GLLB-SC predicts that B$_{2}$NP (space group I$\bar{4}$2d) ((110) biaxial strain, ε = +1%) has a calculated band gap of 3.6 eV.

revPBE gives AuCuSn$_{2}$ (space group P$\bar{3}$m1) a calculated band gap of 0.0 eV.

PBE+rVV10L predicts that NaInSe$_{2}$ (space group R$\bar{3}$m) ((0001) biaxial strain, ε = +3.6%) has a calculated band gap of 0.7 eV.

PBE gives TaMoCAs (space group P3m1) a calculated band gap of 0.0 eV.

LDA gives TiTaC (space group P3m1) (on the lattice of TiWC) a calculated band gap of 0.0 eV.

As measured, V3Ge (Pm-3n) has a band gap of 0 eV (A15, a metal, no gap). WC predicts that A15 V3Ge (space group Pm-3n) has a calculated band gap of 0.0 eV.

Experiment gives InP (zinc blende, F-43m) at ambient pressure a band gap of 1.34 eV (300 K). HSE06@PBE gives InP (under 3 GPa pressure) a calculated band gap of 1.6 eV.

Experiment gives unstrained BaTiO3 (phase not stated) a band gap of 3.41 eV (polycrystal, thermal gap extrapolated to 0 K from high-temperature redox enthalpies, high-temperature equilibrium conductivity). TPSS predicts that rhombohedral BaTiO$_{3}$ (space group R3m) (+1.5% biaxial (0001) strain at constant perpendicular cell length) has a calculated band gap of 2.7 eV.

In experiments on LiCl (Fm-3m), the band gap is 9.5 eV (rock-salt, approximate). GW (G₀W₀@PBE) gives rock-salt LiCl a calculated band gap of 9.2 eV.

Measurements on ZnS (F-43m) find a band gap of 3.67 eV (sphalerite). revPBE+D3(BJ) gives cubic ZnS a calculated band gap of 2.3 eV.

As measured, unstrained BP (F-43m) has a band gap of 2.0 eV (298 K). GFN1-xTB (tight binding) predicts that zinc-blende BP (space group F-43m) (-3% uniaxial strain along [111], other dimensions held) has a calculated band gap of 1.9 eV.

PBEsol predicts that SrAlGeH (space group P3m1) ((0001) biaxial strain, ε = -1%) has a calculated band gap of 0.6 eV.

When ZnCdSe2 (alloy, F-43m) is measured, the band gap is 2.1 eV (experimental value quoted from Adachi's 2009 compilation). HSE06@PBE predicts that ZnCdSe$_{2}$ (space group P$\bar{4}$m2) has a calculated band gap of 1.7 eV.

PBE predicts that γ-TiCu (space group P4/nmm) (at 3 GPa) has a calculated band gap of 0.0 eV.

LAK gives Sr$_{2}$NCl (space group R$\bar{3}$m) a calculated band gap of 2.2 eV.

As measured, GaSb (F-43m) has a band gap of 0.67 eV. PBE predicts that GaSb (remark: doubtful: so small a gap may close between the k-points) has a calculated band gap of 0.1 eV.